Calculations on γ-MoC (P-6m2) (-2% biaxial strain in the (0001) plane) with DFT-LDA (remark: without LO-TO splitting) yield a top zone-centre optical mode of 649 cm-1.
With DFT-LDA, we obtain for CaZn2In (P4/mmm) an enthalpy of formation of -0.18 eV per atom.
With DFT (r2SCAN), we obtain for ordered Hf0.25Zr0.25Ti0.5Si (Pm) an intrinsic resistivity at 300 K of 22.3 μΩ-cm.
Calculations on NiPd5Ag2 (P2/m) (lattice fixed to that of Pd5PtAg2) with DFT (r2SCAN) yield a lowest ω_opt(Γ) (< 0 if imaginary) of 53.88 cm-1.
Calculations on CaScCuTe3 (P2_1/m) with DFT (PBEsol) yield a G_Hill of 18.68 GPa, a modulus of elasticity (Hill average) of 49.01 GPa, a Poisson's ratio νH in the Hill approximation of 0.312, a polycrystalline longitudinal elastic wave velocity vl of 3.481 km s⁻¹, a polycrystalline transverse sound velocity of 1.821 km s⁻¹ and a θD from the mean sound velocity of 204.5 K.
Calculations on ordered Sn0.25Si0.75 (Pmmn) with MS-B86bl yield a calculated bandgap of 0.56 eV.
With MACE-MPA-0 (machine-learned potential), we obtain for Ni2CuZn5 (I4/mmm) a G_Hill of 44.91 GPa, a modulus of elasticity (Hill average) of 119.5 GPa, an elastic stiffness coefficient c11 of 185.6 GPa, an elastic stiffness coefficient c12 of 55.56 GPa, an elastic stiffness coefficient c13 of 108.7 GPa and an elastic stiffness coefficient c33 of 137.2 GPa.
Calculations on Y2PdGe (Amm2) with PBEsol+DMFT yield a long-time d-shell moment in the paramagnet (maximum over sites) of 0.000 μ_B, an instantaneous d-shell moment (maximum over sites) of 0.764 μ_B and an effective mass enhancement of 1.003.
Calculations on RbKS (P4/nmm) with SevenNet-0+D3(BJ) (machine-learned potential) yield an atomic volume of 33.0 Å³/atom.
With EAM (force field), we obtain for Ti4Co7Ni (P2/m) a θD from the mean sound velocity of 439.1 K.
With HISS, we obtain for tungsten(VI) sulfide (P4/ncc) a highest Γ-point phonon frequency of the simulation cell of 588.4 cm-1.
With DFT (r2SCAN), we obtain for TaHfSi (Fmmm) (lattice fixed to that of TaNbSi) an electron-phonon mass enhancement parameter λ of 0.344 and a 300 K electron mean free path of 6.632 nm.
Calculations on LaSc2LuO6 (P3m1) with DFT-LDA yield an atomic volume of 12.2 Å³/atom.
Calculations on Y2PtCu (Fm-3m) with DFT (PBEsol) yield a near-Fermi-level density of states (DOS, window half-width ≈ 0.2 eV) of 0.626 states/eV per atom, a ⟨vF⟩ of 5.384 10⁵ m/s, a G_Hill of 38.52 GPa, a modulus of elasticity (Hill average) of 102.5 GPa, an elastic stiffness coefficient c11 of 148.0 GPa and an elastic stiffness coefficient c12 of 77.81 GPa.
Calculations on Cr2SiMoC4 (P3m1) (lattice fixed to that of Ti2SiMoC4) with DFT-LDA yield a near-Fermi-level density of states (DOS, window half-width ≈ 0.2 eV) of 0.523 states/eV per atom, an electron spin polarization in an energy window around EF of 57.01 % and a highest spin moment of any atom of 2.272 μ_B.
With PET-OMat-S (machine-learned potential), we obtain for RuCo3Ni2 (P3m1) a G_Hill of 97.09 GPa, a modulus of elasticity (Hill average) of 249.8 GPa, an elastic stiffness coefficient c11 of 345.7 GPa, an elastic stiffness coefficient c12 of 141.9 GPa, an elastic stiffness coefficient c13 of 110.5 GPa and an elastic stiffness coefficient c33 of 340.1 GPa.
With HSEsol, we obtain for Sc2AuZnSi2 (P-6m2) (lattice fixed to that of La2AuZnSi2) a near-Fermi-level density of states (DOS, window half-width ≈ 0.2 eV) of 0.447 states/eV per atom.
Calculations on 1T-vanadium(IV) selenide (P-3m1) ((0001)-plane biaxial strain: +1.6%, cell clamped out of plane) with r2SCAN+D3(BJ) yield a lowest ω_opt(Γ) (< 0 if imaginary) of 111.4 cm-1.
With MS2, we obtain for cuprous tetrachloroaluminate (I-4) a calculated bandgap of 2.96 eV. In the lab, CuAlCl4 (P-42c) shows an optical gap of 4.3 eV (powder, diffuse reflectance edge).
Calculations on elemental fluorine (R-3m) (P = 3 GPa) with DFT-LDA yield a calculated bandgap of 1.95 eV.
Calculations on Ba2YAuO6 (Fm-3m) with DFT (r2SCAN) (remark: doubtful) yield a conduction-band effective mass of 0.50 m_e.
With MACE-MPA-0 (machine-learned potential), we obtain for ordered K0.5Rb1.5Se0.5Te0.5 (R3m) an enthalpy of formation of -1.04 eV per atom.
With hybrid DFT (HSE06), we obtain for Zr2IrCo3 (R-3m) a calculated bandgap of 0.00 eV.
With hybrid DFT (HSE06), we obtain for MgLuAlO4 (Imma) (-1% uniaxial strain parallel to [010]) a calculated minimum direct band gap of 5.104 eV.